PBEsol run on V4GaGe [P4/mmm] finished: density of states within about 0.2 eV of the Fermi level = 0.766 states/eV per atom, shear modulus (Hill average) = 90.30 GPa, Young's modulus (Hill average) = 232.7 GPa, elastic constant C11 = 265.0 GPa, elastic constant C12 = 165.9 GPa, elastic constant C13 = 120.3 GPa
PBEsol run on Cr3Si-type Mo3Al finished: density of states within about 0.2 eV of the Fermi level = 0.449 states/eV per atom, shear modulus (Hill average) = 130.4 GPa, Young's modulus (Hill average) = 331.4 GPa, elastic constant C11 = 461.9 GPa, elastic constant C12 = 129.8 GPa, elastic constant C44 = 110.9 GPa
PBEsol run on delta-Pd2Al3, under an applied pressure of 3 GPa finished: density of states within about 0.2 eV of the Fermi level = 0.230 states/eV per atom
LDA run on Zr2WGe2Si4 [C222], in the Ta2WGe2Si4 lattice finished: density of states within about 0.2 eV of the Fermi level = 0.223 states/eV per atom
r2SCAN run on LaTiNi2 [Amm2], in the LaScNi2 lattice (remark: doubtful: the average over energy may be far from the value at the Fermi level itself, and can even change the other way) finished: density of states within about 0.2 eV of the Fermi level = 0.961 states/eV per atom
LDA run on Mo2W3N5 [P-6m2] finished: density of states within about 0.2 eV of the Fermi level = 0.569 states/eV per atom
r2SCAN run on Ti2Ag [I4/mmm], uniaxial [100] strain of +1% finished: density of states within about 0.2 eV of the Fermi level = 0.544 states/eV per atom, mean Fermi velocity = 3.865 10⁵ m/s, energy relative to the unstrained cell = 0.442 meV/atom, uniaxial stress, positive in tension = 1.192 GPa
HISS run on IrNiCu [I4mm], in the CoNiCu lattice finished: density of states within about 0.2 eV of the Fermi level = 0.583 states/eV per atom, mean Fermi velocity = 4.450 10⁵ m/s
r²SCAN+SOC run on HfTiBS [P63mc] finished: density of states within about 0.2 eV of the Fermi level = 0.434 states/eV per atom
HISS run on Zr3CN2 [P-62m] finished: density of states within about 0.2 eV of the Fermi level = 0.297 states/eV per atom
GAM run on Sr2P [I4_1/amd] finished: density of states within about 0.2 eV of the Fermi level = 0.902 states/eV per atom
LDA run on B27 iron monoboride finished: density of states within about 0.2 eV of the Fermi level = 0.829 states/eV per atom, spin polarisation near the Fermi level = -74.50 %, largest spin moment on one atom = 1.169 μB; vs experimental value: ordered moment 1.1 μB (for Fe, 4 K, magnetisation)